Q: What does DFT-PBE give for KCu2NbSe4 (space group Ama2) (-1.6% biaxial strain in the (001) plane) (remark: doubtful)?
A: The orientationally averaged effective hole mass (harmonic average) is 1.032 m_e.

Task: estimate the DFT-PBEsol result for monoclinic Al3GaIn2P3As3 (space group #8).
Answer: conduction-band effective mass 0.10 m_e

Q: What does GFN1-xTB (tight binding) give for hexagonal MoTiS4 (space group #187) (-1% uniaxial strain along [1-100]) (remark: doubtful: it relaxed to a cell whose proportions differ from the given one's by over 8%)?
A: The cell volume per atom is 17.5 Å³/atom.

Q: What does DFT-PBEsol give for tetragonal Nb5ZrCN5 (space group #99) (+1.6% uniaxial strain along [001])?
A: The cell volume per atom is 10.9 Å³/atom.

Q: What does DFT-PBEsol give for trigonal ordered Sn0.25Si0.75O2 (space group #156) (on the lattice of GeSi3O8) (remark: doubtful)?
A: The orientationally averaged effective hole mass (harmonic average) is 2.239 m_e.

Q: What does DFT-r2SCAN give for tetragonal RuLaSi (space group #129) (-4.5% biaxial strain in the (001) plane)?
A: The density of states within about 0.2 eV of the Fermi energy is 0.835 states/eV per atom, the strain energy is 65.45 meV atom⁻¹ and the direction-averaged in-plane stress σip (positive for tension) is -9.629 GPa.

Task: estimate the DFT-r2SCAN result for anti-rutile Ti2N (-1.6% biaxial strain in the (001) plane).
Answer: theoretical band gap 0.00 eV

Task: estimate the DFT-PBE result for TiMoIr3Co3 (space group P-4m2).
Answer: cell volume per atom 13.2 Å³/atom

Q: What does r2SCAN+rVV10 give for trigonal SnVS4 (space group #164)?
A: The maximum site-projected spin moment is 1.288 Bohr magnetons.

Task: estimate the GLLB-SC result for rhombohedral ordered Mg0.5Zn0.5O (space group #160) (-1.6% biaxial strain in the (0001) plane).
Answer: theoretical smallest valence-to-conduction band gap at the same k-point 3.801 eV
Experiment gives Mg0.5Zn0.5O (alloy, P63mc) a band gap of 4.5 eV (film).

Q: What does DFT (LDA) give for orthorhombic ordered GeS0.5Se0.5 (space group #26)?
A: The cell volume per atom is 20.4 Å³/atom.

Q: What does MACE-MPA-0 (machine-learned potential) give for C15 ZrFe2 (space group Fd-3m) (-2.25% uniaxial strain along [110])?
A: The strain energy is 3.999 meV atom⁻¹ and the applied uniaxial stress (σ > 0 for tension) is -3.819 GPa.

Task: estimate the SevenNet-0+D3(BJ) (machine-learned potential) result for W4Se5Te3 (space group P3m1).
Answer: lowest Γ-point phonon frequency excluding acoustic modes (imaginary reported as negative) 10.02 cm⁻¹

Task: estimate the DFT-PBE result for rhombohedral Ba2N (space group #166) (at 0.5 GPa).
Answer: a 3.998 angstrom, c-axis lattice parameter 22.46 angstrom, density ρ 4.627 g/cc, average nearest-neighbour interatomic distance 2.748 angstrom, shortest Ba nearest-neighbour distance 2.748 angstrom and maximum first-shell Ba–neighbour separation r_max 2.748 angstrom
Measurements on Ba2N (R-3m) at ambient pressure find a = 4.029, c = 22.425 Å (293 K).

Q: What does DFT-r2SCAN give for tetragonal MgNaAs (space group #129)?
A: The bulk modulus B0 is 37 GPa.

Task: estimate the HSE06@PBE result for monoclinic SiO2 (space group #15).
Answer: theoretical band gap 7.63 eV
In experiments on SiO2 (phase not stated), the band gap is 8.8 eV.